Calculated properties

AgIn3P2Te2 (P-4m2, tetragonal) / GAM / volume 31 Å^3/atom
TaNbCu3Al3 (P4mm, tetragonal), (001) plane strained biaxially by +3% / HSE06 hybrid DFT / volume 15 Å^3/atom
Ba2SrCa (Cmm2, orthorhombic) / DFT (PBEsol) / volume 52 Å^3/atom
SnSi3 (P3m1, trigonal) / GFN1-xTB (tight binding) / volume 24 Å^3/atom
Cu2GeS3 (Imm2), -1.5% uniaxial strain along [010] / MACE-MPA-0 (machine-learned potential) / volume 19 Å^3/atom
TiAuZn2 (P4/mmm, tetragonal) / vdW-DF3-opt1 / volume 15 Å^3/atom
BSi2As (I-42d, tetragonal), pressurized to 1.5 GPa / DFT-LDA / volume 16 Å^3/atom
MgIrGa (I4mm, tetragonal), (001) plane strained biaxially by +1% / HSE06 hybrid DFT / volume 15 Å^3/atom
HgZnTe2 (I-42d, tetragonal), pressurized to 1.5 GPa / PET-OMAD-S (machine-learned potential) / volume 30 Å^3/atom
CaAg2Ge (R-3m, rhombohedral) / HSE06 hybrid DFT / volume 22 Å^3/atom
γ-TiCu (P4/nmm, tetragonal), (110) plane strained biaxially by +1.5% / r2SCAN meta-GGA / volume 14 Å^3/atom [experiment: unstrained TiCu (P4/nmm): volume 14.22 Å³/atom (diffraction)]
LaNi3Cu2 (P6/mmm), +2.4% biaxial strain in the (0001) plane / DFT (PBEsol) / volume 15 Å^3/atom